Formula; Symmetry; System; experiment; Functional; Remark; Result
MnCo2Sn; Fm-3m; Rh_{Co}, on 1 of 16 sublattice sites; -; DFT (LDA); doubtful: the average over energy may be far from the value at the Fermi level itself, and can even change the other way; electron spin polarization in an energy window around EF 26.97 %
Ga2AlPAs2; P3m1; neutral V_{Al} (next to 1 As and 3 P), 48-atom supercell; -; DFT-r2SCAN; doubtful: the moment doesn't fit the electron count, so bands are partly filled on this k-mesh; "calculated maximum bandgap in the neighbourhood of the Fermi energy 0.737 eV; calculated highest occupied to lowest unoccupied eigenvalue gap 0.000 eV"
AlB6N7; C2; neutral H interstitial, 56-atom cell, from the pure elements; -; PET-OMat-S+D3(BJ) (machine-learned potential); doubtful: the cell isn't fully relaxed; defect formation energy 1.98 eV
Ba3CaSe4; P4/mmm; neutral V_{Ba} (site 1 of 2), 32-atom supercell; -; DFT-PBEsol; doubtful: the moment doesn't fit the electron count, so bands are partly filled on this k-mesh; "total magnetic moment per cell 1.188 μ_B; largest local magnetic moment (spin contribution) 0.081 μ_B"
Rb2TcBr2I4(0 0 1) surface; C2/m; film 12.6 angstroms in thickness; -; rVV10; doubtful: it includes the strain energy of another functional's geometry; surface energy per unit area 0.19 J/m²
Ni2Fe2CoPd2; Pm; -; -; SevenNet-l3i5 (machine-learned potential); -; cell volume per atom 12.4 Å³ per atom
Nb3Ni2; I4/mmm; -; -; MACE-MPA-0 (machine-learned potential); -; enthalpy of formation -0.15 eV/atom
Fe2Co2Ni(1 0 0) surface; I4mm; film 3.7 angstroms in thickness; -; DFT-PBEsol; -; net magnetic moment μ 1.95 μ_B/atom
Ta6Nb(1 0 0) surface; C2/m; film 10.3 angstroms in thickness; -; HSE03; -; density of states within about 0.2 eV of the Fermi energy 1.086 states/eV per atom
TiNb4; C2/m; (100) surface, 20.2 Å film; -; DFT-PBEsol; -; surface energy per unit area 2.62 J/m²
Ir2P3N; P21; -; -; SevenNet-l3i5 (machine-learned potential); doubtful: it relaxed to a cell whose proportions differ from the given one's by over 8%; cell volume per atom 14.5 Å³ per atom
ferroelectric LiNbO3; -; Te_{Nb}, Te doping level: 7.14%; undoped LiNbO3 (R3c): band gap = 4.09 eV (UV absorption edge); DD-RSH-CAM; -; "calculated maximum bandgap in the neighbourhood of the Fermi energy 3.027 eV; calculated highest occupied to lowest unoccupied eigenvalue gap 1.784 eV; total magnetic moment per cell 1 μ_B; largest local magnetic moment (spin contribution) 0.247 μ_B"
VIrCoGa; F-43m; neutral V vacancy, 32-atom cell, from the pure elements; -; MACE-MPA-0 (machine-learned potential); -; defect formation energy 1.43 eV
SrS3; -; (100)-oriented film, ≈13 Å thick, S → Se substitution at the outermost S sites; -; sX-LDA; -; VBM depth below vacuum 5.98 eV
In7GaAs8; P2; Sn_{As} (site 4 of 4), on 1 of 16 sublattice sites; -; DFT-PBEsol; doubtful; energy of substitution 1.17 eV
CdTe; Pnma; -; CdTe (cubic, F-43m): formation enthalpy = -0.5224 eV/atom (298 K); DFT (LDA); doubtful: it includes the strain energy of another functional's geometry; enthalpy of formation -0.22 eV/atom